Computed values

With DFT (r2SCAN), we obtain for Ta₅Pt₃ (Cmmm) a lattice constant a of 7.715 Å, a lattice constant b of 8.429 Å, a lattice constant c of 4.132 Å, a density of 18.42 g/cm³, a mean distance to the nearest neighbour of 2.795 Å and a mean distance from Ta to its 12 nearest neighbours of 2.886 Å. Calculations on MnAu₉Ag₂ (P4/mmm) with DFT (r2SCAN) (remark: not the ground state) yield a lattice constant a of 4.127 Å and a lattice constant c of 12.19 Å. With DFT (r2SCAN), we obtain for a Bi atom occupying a Te lattice site in Ga₂SnTe (I-42d) (1 out of 10) a lattice constant a of 6.199 Å, a lattice constant c of 12.49 Å, a mean distance from the doped site to its 4 nearest neighbours of 2.733 Å and a change in volume per atom of 0.089 %. With DFT (r2SCAN), we obtain for a Cr atom occupying a Mn lattice site in CrB-type manganese monoboride (1 out of 12) a lattice constant a of 2.970 Å, a lattice constant b of 7.660 Å, a lattice constant c of 2.944 Å, a mean distance from the doped site to its 7 nearest neighbours of 2.174 Å and a change in volume per atom of 0.400 %. With DFT (r2SCAN), we obtain for an Au atom occupying a Pd lattice site (site 1 of 5) in MgHf₃Pd₁₂ (P4/mmm) (1 out of 24) a lattice constant a of 3.982 Å, a lattice constant c of 15.83 Å, a mean distance from the doped site to its 12 nearest neighbours of 2.824 Å and a change in volume per atom of 0.290 %. Calculations on a Lu atom occupying a Ca lattice site in SrCaGe (F-43m) (1 out of 8) with DFT (r2SCAN) yield a lattice constant a of 7.382 Å, a mean distance from the doped site to its 4 nearest neighbours of 3.082 Å and a change in volume per atom of -1.619 %. With DFT (r2SCAN), we obtain for a Se atom occupying a Sb lattice site in K₂Pb₂AsSb (P3m1) (1 out of 4) a lattice constant a of 4.435 Å, a lattice constant c of 12.59 Å, a mean distance from the doped site to its 3 nearest neighbours of 2.931 Å and a change in volume per atom of -0.203 %. Calculations on AgCo₃CuAl₃ (P4mm) with DFT (r2SCAN) yield a lattice constant a of 3.037 Å, a lattice constant c of 11.34 Å, a density of 6.813 g/cm³, a mean distance to the nearest neighbour of 2.519 Å and a mean distance from Cu to its 10 nearest neighbours of 2.510 Å. With DFT (r2SCAN), we obtain for LaAgOSe (P4/nmm) a lattice constant a of 4.129 Å and a lattice constant c of 9.417 Å. Measurements on it find a = 4.125, c = 9.3 Å. With DFT (r2SCAN), we obtain for AgCuO2 (P21/c) a lattice constant a of 5.832 Å, a lattice constant b of 3.278 Å, a lattice constant c of 5.100 Å, a density of 7.298 g/cm³, a mean distance to the nearest neighbour of 1.926 Å and a β of the conventional cell of 108.3 °. With DFT (r2SCAN), we obtain for an Al atom occupying a Si lattice site in LaIrSiN (P4/nmm) (1 out of 8) a lattice constant a of 4.030 Å, a lattice constant c of 8.224 Å, a mean distance from the doped site to its nearest neighbour of 1.841 Å and a change in volume per atom of 0.709 %. Calculations on MgAu₅Bi (P4/mmm) with DFT (r2SCAN) yield a lattice constant a of 4.018 Å and a lattice constant c of 8.790 Å. With DFT-PBEsol, we obtain for Mn5Co6Si (Immm) a lattice constant a of 3.954 Å, a lattice constant b of 5.606 Å, a lattice constant c of 11.88 Å, a density of 8.277 g/cm³, a mean distance to the nearest neighbour of 2.416 Å and a shortest distance between two atoms of 2.412 Å. With DFT (r2SCAN), we obtain for Ta₄GaGeC₂ (Amm2) a lattice constant a of 12.90 Å, a lattice constant b of 3.187 Å, a lattice constant c of 5.526 Å, a density of 13.01 g/cm³, a mean distance to the nearest neighbour of 2.328 Å and a mean distance from Ge to its 12 nearest neighbours of 2.942 Å. Calculations on Nb substituting for Ti in Ti2GaN (P63/mmc) (1 in 16) with DFT (r2SCAN) yield a lattice constant a of 3.001 Å, a lattice constant c of 13.30 Å, a mean distance from the doped site to its 3 nearest neighbours of 2.160 Å and a change in volume per atom of 0.563 %. With DFT (r2SCAN), we obtain for Sn substituting for Mg in MgRhGa (P31m) (1 in 9) a lattice constant a of 6.595 Å, a lattice constant c of 3.909 Å, a mean distance from the doped site to its 15 nearest neighbours of 3.067 Å and a change in volume per atom of 0.756 %. Calculations on SrReSi (P4/nmm) with DFT (r2SCAN) yield a lattice constant a of 4.017 Å, a lattice constant c of 9.086 Å, a density of 6.840 g/cm³, a mean distance to the nearest neighbour of 2.704 Å and a mean distance from Re to its 4 nearest neighbours of 2.467 Å. Calculations on MoPO₅ (P4/n) with DFT (r2SCAN) yield a lattice constant a of 6.207 Å and a lattice constant c of 4.233 Å. Experiment gives MoPO5 (P4/n) a = 6.204, c = 4.3 Å (tetragonal, single crystal, single-crystal x-ray diffraction). With DFT (r2SCAN), we obtain for a Mo atom occupying an Al lattice site in Heusler NbRu₂Al (1 out of 8) a lattice constant a of 6.165 Å, a mean distance from the doped site to its 8 nearest neighbours of 2.691 Å and a change in volume per atom of 0.420 %. With DFT (r2SCAN), we obtain for Pb substituting for Ti in gamma-TiAl (P4/mmm) (1 in 16) a lattice constant a of 2.824 Å, a lattice constant c of 4.108 Å, a mean distance from the doped site to its 12 nearest neighbours of 2.908 Å and a change in volume per atom of 2.002 %. With DFT (r2SCAN), we obtain for a Li atom occupying an Au lattice site (site 2 of 3) in Pd₂Au₅Zn (Pbam) (5% Li-doped) a lattice constant a of 5.723 Å, a lattice constant b of 11.45 Å, a lattice constant c of 3.964 Å, a mean distance from the doped site to its 12 nearest neighbours of 2.805 Å and a change in volume per atom of -0.852 %. Calculations on Pb substituting for Ag in Cs2AgBiCl6 double perovskite (Fm-3m) (1 in 4) with DFT (r2SCAN) yield a lattice constant a of 10.95 Å, a mean distance from the doped site to its 6 nearest neighbours of 2.781 Å and a change in volume per atom of 4.154 %. Calculations on ZrBi (P4/nmm) with DFT-PBEsol yield a lattice constant a of 3.960 Å and a lattice constant c of 6.253 Å. With DFT (r2SCAN), we obtain for Ge₂Si (C2) a lattice constant a of 8.297 Å, a lattice constant b of 8.236 Å and a lattice constant c of 7.017 Å.